Computed values

1. alpha-CdSO4 (Pmn21): HSE06@PBE theoretical direct band gap 5.097 eV
2. SnO (Cmc21, no. 36): LDA atomic volume 16.9 A^3/atom; vs measured: volume 19.88 Å³/atom (diffraction)